First-principles data

PET-OMat-S (machine-learned potential) gives Ca1 O24 Sr7 Ti8 (Pm-3m, no. 221) ((111) plane strained biaxially by +1%, remaining dimensions unchanged) a strain energy of 2.831 meV per atom and a mean biaxial stress (tension positive) of 3.594 GPa.

PET-MAD-S 1.6 (machine-learned potential) gives PbSi3C2Ge2 (P3m1) a volume per atom of 16.6 Å^3/atom.

PBE predicts that Ca1 I1 N1 Na2 (P4/mmm, no. 123) (+3% uniaxial strain parallel to [100]) has a lattice constant c of 4.721 angstrom, a crystallographic density Dx of 3.170 g/cm^3, a ⟨dNN⟩ of 2.630 angstrom, a shortest I–neighbor distance in the first coordination shell of 3.412 angstrom, a longest I bond length in the first coordination shell of 3.550 angstrom and a mean ε_trans of -0.526 %.

PBEsol gives Gd2O3 (P-4m2) a volume per atom of 15.9 Å^3/atom. As measured, Gd2O3 (Ia-3) has a volume of 15.70 Å³/atom (diffraction).